Calculated properties

With PBEsol, we obtain for Co incorporated on the Pt sublattice (Co_Pt) in FrPtF₆ (space group R3̄m) (sublattice concentration 1/4) a unit-cell parameter a of 5.706 Å, a unit-cell edge length c of 15.76 Å, an average distance from the dopant site to its 6 nearest neighbors of 1.759 Å and a relative variation of the volume per atom of -1.730 %.
Calculations on Mn₃TeO₈ (space group P2) with r2SCAN yield a unit-cell parameter a of 4.503 Å, a b-axis lattice constant of 5.508 Å and a unit-cell edge length c of 4.942 Å.
Calculations on a (001)-cut slab of ScGe (with a thickness of about 10 Å) with PBEsol yield a unit-cell parameter a of 3.849 Å, an average nearest-neighbor distance of 2.725 Å and a z_max − z_min of the atomic positions of 7.538 Å.
With r2SCAN, we obtain for Zr incorporated on the Ta sublattice (Zr_Ta) (site 2 of 2) in anosovite-type Ta₃N₅ (sublattice concentration 1/18) a unit-cell parameter a of 3.883 Å, a b-axis lattice constant of 10.30 Å, a unit-cell edge length c of 10.31 Å, an average distance from the dopant site to its 6 nearest neighbors of 2.172 Å and a relative variation of the volume per atom of 0.790 %.
Calculations on Be incorporated on the Si sublattice (Be_Si) in ZrSiO₄ (space group I4₁/amd) (12.5% Be-doped) with r2SCAN yield a unit-cell parameter a of 6.619 Å, a unit-cell edge length c of 5.982 Å, an average distance from the dopant site to its 4 nearest neighbors of 1.616 Å and a relative variation of the volume per atom of -0.250 %.
With r2SCAN, we obtain for As incorporated on the Si sublattice (As_Si) in Cu₇Si (space group Fm3̄m) (sublattice concentration 1/4) a unit-cell parameter a of 7.194 Å, an average distance from the dopant site to its 12 nearest neighbors of 2.590 Å and a relative variation of the volume per atom of 1.157 %.
Calculations on HfIr3Ge4 (space group Pm) with r2SCAN yield a unit-cell parameter a of 5.675 Å, a b-axis lattice constant of 3.791 Å, a unit-cell edge length c of 6.185 Å, a density of 13.05 g/cm3, an average nearest-neighbor distance of 2.495 Å and a mean separation ⟨d⟩ between hafnium and its 10 closest neighbors of 2.810 Å.
Calculations on Al incorporated on the W sublattice (Al_W) in 2H-WTe₂ (sublattice concentration 1/8) with r2SCAN+rVV10 yield a unit-cell parameter a of 3.561 Å, a unit-cell edge length c of 14.37 Å, an average distance from the dopant site to its 6 nearest neighbors of 2.760 Å and a relative variation of the volume per atom of 2.401 %.
Experimentally, Na3N (Pm-3m) has a = 4.725 Å (293 K, diffraction). Calculations on Na₃N (space group Pm3̄m) with r2SCAN yield a unit-cell parameter a of 4.713 Å, a density of 1.316 g/cm3, an average nearest-neighbor distance of 2.357 Å and a mean separation ⟨d⟩ between sodium and its 2 closest neighbors of 2.357 Å.
With r2SCAN, we obtain for Tl incorporated on the In sublattice (Tl_In) (site 2 of 2) in Rb₄In₂S₅ (space group P1̄) (sublattice concentration 1/8) a unit-cell parameter a of 7.657 Å, a b-axis lattice constant of 9.405 Å, a unit-cell edge length c of 10.95 Å, an average distance from the dopant site to its 4 nearest neighbors of 2.548 Å and a relative variation of the volume per atom of 0.404 %.
With r2SCAN, we obtain for Mn substituting for Cd (site 2 of 6) in Cd8S7Se (space group Pmm2) (1 in 16) a unit-cell parameter a of 4.168 Å, a b-axis lattice constant of 8.339 Å, a unit-cell edge length c of 11.76 Å, an average distance from the dopant site to its 4 nearest neighbors of 2.429 Å and a relative variation of the volume per atom of -0.943 %.
With r2SCAN, we obtain for P incorporated on the N sublattice (P_N) (site 3 of 3) in Ti₇C₂N₅ (space group R3̄m) (5% P-doped) a unit-cell parameter a of 3.032 Å, a unit-cell edge length c of 52.03 Å, an average distance from the dopant site to its 6 nearest neighbors of 2.292 Å and a relative variation of the volume per atom of 2.103 %.
Calculations on Fe incorporated on the Pd sublattice (Fe_Pd) in KNaPdSe₂ (space group Cmc2₁) (sublattice concentration 1/6) with r2SCAN yield a unit-cell parameter a of 3.762 Å, a b-axis lattice constant of 11.53 Å, a unit-cell edge length c of 11.63 Å, an average distance from the dopant site to its 4 nearest neighbors of 2.519 Å and a relative variation of the volume per atom of 0.563 %.
Calculations on Rb2PtH4 (space group P42/mnm) with r2SCAN yield a unit-cell parameter a of 5.866 Å and a unit-cell edge length c of 8.419 Å.
Calculations on S incorporated on the Se sublattice (S_Se) in MgCu₂SnSe₄ (space group P4̄2m) (sublattice concentration 1/16) with r2SCAN yield a unit-cell parameter a of 5.777 Å, a unit-cell edge length c of 5.696 Å, an average distance from the dopant site to its 4 nearest neighbors of 2.377 Å and a relative variation of the volume per atom of -0.944 %.
With r2SCAN, we obtain for P incorporated on the N sublattice (P_N) (site 6 of 6) in HfZr₄NbN₆ (space group P3m1) (sublattice concentration 1/18) a unit-cell parameter a of 3.247 Å, a unit-cell edge length c of 15.92 Å, an average distance from the dopant site to its 6 nearest neighbors of 2.483 Å and a relative variation of the volume per atom of 3.144 %.
With HSE06, we obtain for SrMgZn₂F₈ (space group Cmmm) a unit-cell parameter a of 6.738 Å, a b-axis lattice constant of 7.072 Å, a unit-cell edge length c of 6.664 Å, a density of 4.128 g/cm3, an average nearest-neighbor distance of 2.060 Å and a min. internuclear distance of 1.981 Å.
Experiment gives SrZrO3 (Pnma) a = 4.101 Å (perovskite, on the paper's own axes). Calculations on orthorhombic SrZrO₃ (space group Pnma) with r2SCAN yield a unit-cell parameter a of 5.839 Å, a b-axis lattice constant of 8.209 Å and a unit-cell edge length c of 5.794 Å.
With r2SCAN+D3(BJ), we obtain for O incorporated on the Se sublattice (O_Se) (site 4 of 5) in Pt₅SSe₅Te₄ (space group P3m1) (sublattice concentration 1/15) a unit-cell parameter a of 3.821 Å, a unit-cell edge length c of 26.13 Å, an average distance from the dopant site to its 3 nearest neighbors of 2.289 Å and a relative variation of the volume per atom of -0.389 %.
With r2SCAN, we obtain for Si incorporated on the Ga sublattice (Si_Ga) (12-fold site) in YCu₄Ga₆ (space group P6̄m2) (16.7% Si-doped) a unit-cell parameter a of 6.989 Å, a unit-cell edge length c of 3.923 Å, an average distance from the dopant site to its 12 nearest neighbors of 2.787 Å and a relative variation of the volume per atom of -0.858 %.
With r2SCAN, we obtain for Ru incorporated on the Cr sublattice (Ru_Cr) in alpha-TiCr₂ (sublattice concentration 1/16) a unit-cell parameter a of 6.830 Å, an average distance from the dopant site to its 6 nearest neighbors of 2.471 Å and a relative variation of the volume per atom of 0.967 %.
Calculations on S incorporated on the O sublattice (S_O) (2-fold site) in NaCdVO₄ (space group Cmcm) (sublattice concentration 1/16) with HSE06 yield a unit-cell parameter a of 6.014 Å, a b-axis lattice constant of 9.258 Å, a unit-cell edge length c of 7.072 Å, a mean dopant–nearest-neighbour distance of 2.193 Å and a relative variation of the volume per atom of 4.529 %.
With r2SCAN, we obtain for Ti₂PdNiSi₄ (space group Pm) a unit-cell parameter a of 5.020 Å, a b-axis lattice constant of 3.829 Å and a unit-cell edge length c of 5.673 Å.
With r2SCAN, we obtain for MgHf₂Pd₉ (space group P4/mmm) a unit-cell parameter a of 3.975 Å and a unit-cell edge length c of 11.86 Å.